Calculated properties

Crystal  Symmetry  Case  Functional  Remark  Result  experiment
SrIn2Ag  P4/mmm  uniaxial strain ∥ [100]: +1.5%  PET-OMat-S (machine-learned potential)  -  lowest optical phonon at the zone centre (negative if imaginary) 63.65 cm⁻¹  -
Nb3WS4Se4  -  two-dimensional crystal, uniaxial strain of +3% in the sheet plane, transverse to the shortest primitive vector, no Poisson relaxation  DFT (LDA)  -  mean distance to the nearest neighbour 2.460 Å; height between the outermost atoms 3.280 Å; shortest distance from S to its first shell of neighbours 2.401 Å; longest distance from S to its first shell of neighbours 2.465 Å  -
WTiIr2Co4  Amm2  -  PET-OMat-S (machine-learned potential)  -  volume 12.7 Å³/atom  -
YBaCuFeO5  P4mm  -0.5% isotropic strain within the (001) plane  PET-OMat-S (machine-learned potential)  -  volume 13.5 Å³/atom  -
SnGeSi4N8  Pm  uniaxial strain ∥ [100]: +2.4%  DFT-PBE  -  lattice constant a 8.075 Å; lattice constant b 3.031 Å; lattice constant c 7.953 Å; density 4.102 g/cm³; mean distance to the nearest neighbour 1.776 Å; shortest distance from Sn to its first shell of neighbours 1.952 Å  -
Cd5SeTe4  I4/mmm  +1% uniaxial strain along [110]  DFT-PBEsol  -  density of states within about 0.2 eV of the Fermi level 0.440 states/eV per atom; energy relative to the unstrained cell 0.646 meV/atom; uniaxial stress, positive in tension 0.836 GPa  -
YAlGa2N4  I-4  -1.6% uniaxial strain along [001]  PET-OMAD-S (machine-learned potential)  -  volume 12.5 Å³/atom  -
Mg2SnGeO6  R3  -  DFT (LDA)  -  density 5.455 g/cm³; mean distance to the nearest neighbour 1.941 Å; lattice constant a 5.087 Å; lattice constant c 13.69 Å; mean distance from the Mg site to its first shell of neighbours 2.059 Å  -
Hf2TiS3Se3  P3m1  -1.2% isotropic strain within the (0001) plane  PBE+D3(BJ)  -  energy relative to the unstrained cell 3.093 meV/atom; mean in-plane stress, positive in tension -1.722 GPa  -
half-Heusler HfNiSn  -  uniaxial strain ∥ [111]: -1.5%  DFT (LDA)  -  volume 17.8 Å³/atom  unstrained HfNiSn (F-43m): volume 18.77 Å³/atom (diffraction)
Th5Sn3  P63/mcm  -  DFT-PBEsol  -  bulk modulus 77 GPa  -
WMoO6  P4cc  -1.5% uniaxial strain along [001]  AM05  -  mean electron mass 0.22 m_e  -
Sc2GaN3  P4/mmm  at the lattice parameters of Sc2AlN3  PET-MAD-S 1.6 (machine-learned potential)  -  bulk modulus 240 GPa  -
In3GaP4  Cmmm  -  DFT-PBE  -  density of states within about 0.2 eV of the Fermi level 0.532 states/eV per atom  -
HfZrTiN3  P3m1  -  DFT (LDA)  -  density of states within about 0.2 eV of the Fermi level 0.340 states/eV per atom  -
AgCuO  Cmcm  -  DFT-PBEsol  -  volume 13.2 Å³/atom  -
marcasite-type OsSb2  -  uniaxial strain ∥ [100]: -2%  DFT-PBEsol  -  volume 21.1 Å³/atom  unstrained OsSb2 (Pnnm): volume 20.95 Å³/atom (diffraction)
HfZrSe2Te2  P-3m1  -1.5% isotropic strain within the (0001) plane  r2SCAN+D3(BJ)  -  density of states within about 0.2 eV of the Fermi level 0.218 states/eV per atom; energy relative to the unstrained cell 3.644 meV/atom; mean in-plane stress, positive in tension -1.506 GPa  -
SnGeS2  Cm  -1.5% isotropic strain within the (001) plane  DFT-r2SCAN  doubtful: it relaxed to a cell whose proportions differ from the given one's by over 8%  mean in-plane stress, positive in tension -0.641 GPa  -
LiBiO3  R-3c  -  DFT-PBEsol  doubtful: it includes the strain energy of another functional's geometry  energy of formation -1.24 eV/atom  -
AuO2  P42/mnm  -  MACE-MPA-0 (machine-learned potential)  doubtful: it includes the strain energy of another functional's geometry  energy relative to the Cmcm structure -159.2 meV/atom  -
CoAg  P4/mmm  -  WC  -  density of states within about 0.2 eV of the Fermi level 1.096 states/eV per atom; spin polarisation near the Fermi level -71.68 %; largest spin moment on one atom 1.783 μB  -
Mg5Zn3O8  R3m  -1.5% biaxial strain in the (0001) plane  rigid-ion Morse (force field)  -  energy relative to the unstrained cell 4.981 meV/atom; mean in-plane stress, positive in tension -5.828 GPa  -
CdCu2O3  I-4m2  -  DFT-PBEsol  doubtful: it includes the strain energy of another functional's geometry  energy of formation -0.55 eV/atom  -